Calculated properties

According to vdW-DF3-opt1, carborundum (SiC) in P4₂/mnm has a volume of 10.9 Å³ per atom. Experimentally, SiC (R3m) has a volume of 10.35 Å³/atom (diffraction).

According to PET-OMAD-S (machine-learned potential), CdHg₄Se₅ in I-4 has an energy of formation of -0.27 eV per atom.

At the r²SCAN level, BaCuP in P-6m2 shows a shear modulus (Hill average) of 41.02 GPa, a Young's modulus (Hill average) of 101.1 GPa, an elastic constant C11 of 127.9 GPa, an elastic constant C12 of 36.11 GPa and an elastic constant C13 of 30.61 GPa.

At the PBEsol level, CsAuBr6 in R-3 (remark: without LO-TO splitting) shows a top optical phonon of 218 cm⁻¹.

According to r²SCAN+rVV10, NbVAl in Imma (remark: doubtful: it includes the strain energy of another functional's geometry) has an energy of formation of -0.25 eV per atom.

At the PBEsol level, Tl₃In₂P₃S₃ in Pmm2 shows a highest zone-centre vibration of the computed cell of 328.0 cm⁻¹ and an energy of mixing from In5P3S3 and Tl5P3S3 in the Pmm2 structure of 9.667 meV/atom.

At the HSE06 level, SnGeSi in C2/m shows a lowest optical phonon at the zone centre (negative if imaginary) of 61.80 cm⁻¹.

At the HSE06 level, BaLaPt2Bi2 in P-3m1 shows a density of states within about 0.2 eV of the Fermi level of 0.282 states/eV per atom.

At the SCAN+rVV10 level, In₂AlGaSbAs₃ in Cm shows a computed band gap of 0.37 eV.

At the PBEsol level, AgLiCdSiS4 in I-4 shows a static permittivity of 8.8.

At the LDA level, calcia (CaO) shows a volume of 13.2 Å³ per atom. As measured, CaO (Fm-3m) has a volume of 13.92 Å³/atom (300 K, diffraction).

At the TASK level, Cd₃SnSe₄ in I-42m shows a computed smallest direct gap of 2.494 eV.